Simulation summary

At the PBE level, KLiHI (P4mm) (+3% biaxial strain parallel to (100)) shows a mean atomic volume of 29.9 Å^3/atom. At the PBE level, MnPdGe (P-62m) (on the lattice of TiPdGe) shows a theoretical band-gap energy of 0.00 eV. At the revPBE+D3 level, simple cubic Bi shows a density of states within about 0.2 eV of the Fermi energy of 0.546 states/eV per atom and a mean Fermi velocity ⟨v_F⟩ of 16.90 10⁵ m/s. According to LDA, ScIn₃O₆ (R3) (+2% strain along [11-20], no Poisson relaxation) has an average distance from each atom to its closest neighbor of 2.099 Å, a shortest bond length from O to its first coordination sphere of 2.061 Å and a maximum first-shell bond length around oxygen of 2.276 Å. According to PBEsol, SrLa2Cu2O6 (I4/mmm) has a cell parameter a of 3.823 Å, a cell parameter along the c axis of 19.69 Å, a crystal density of 6.791 g/cm3 and an average distance from each atom to its closest neighbor of 2.117 Å. In experiments on SrLa2Cu2O6 (I4/mmm), a = 3.865, c = 19.941 Å. According to GW (G0W0@PBE), ScInGa₂O₆ (P3m1) (P = 6 GPa) has a theoretical band-gap energy of 3.65 eV. According to GFN1-xTB (tight binding), Ga₅AlN₆ (P3m1) ((0001) biaxial strain, ε_∥ = +2.4%, ε_⊥ = 0) has a strain energy per atom of 10.39 meV atom⁻¹ and an average in-plane stress (tensile positive) of 5.048 GPa. At the PBEsol level, Sr₂PbTiO₆ (P4mm) (under uniaxial strain of -0.5% in the [100] direction) shows a cell parameter along the c axis of 9.151 Å, a crystal density of 6.213 g/cm3, an average distance from each atom to its closest neighbor of 2.093 Å, a shortest bond length from O to its first coordination sphere of 1.746 Å and a maximum first-shell bond length around oxygen of 2.102 Å. At the r2SCAN level, LuTaPtZn (P4mm) (keeping the ScTaPtZn lattice) shows an average distance from each atom to its closest neighbor of 2.769 Å and a mean distance between the lutetium site and the 14 closest atoms of 3.051 Å. At the HSEsol level, MgZn₂O₃ (P2/m) shows a theoretical band-gap energy of 2.96 eV. In the lab, MgZn2O3 (alloy, P63mc) shows a band gap of 3.99 eV (film, optical transmission). According to HSE06@PBE, CdZn3S4 (P3m1) (+1.5% biaxial strain in the (10-10) plane) has a theoretical band-gap energy of 2.35 eV. Experimentally, Cd0.25Zn0.75S (alloy, P63mc) has a band gap of 3.2 eV (film, optical absorption). According to PBE, BAlAsSb (R3m) has a mean atomic volume of 21.6 Å^3/atom. At the vdW-DF-cx level, TiNbCSi (R3m) (remark: doubtful: it includes the strain energy of another functional's geometry) shows a formation energy per atom of -0.68 eV per atom. According to CHGNet 0.3.0 (machine-learned potential), Sr₂CdAlBi₄ (I-4m2) (remark: doubtful: it relaxed to a cell whose proportions differ from the given one's by over 8%) has a mean atomic volume of 31.8 Å^3/atom. According to PBE, Na₃BrI₂ (P-3m1) ((0001) biaxial strain, ε_∥ = +3%, ε_⊥ = 0) (remark: without LO-TO splitting) has a highest optical phonon frequency at Γ of 164 1/cm. At the PBE+U level, Ca2NiAl3O8 (P21) shows a net magnetic moment μ of 0.21 μB/atom.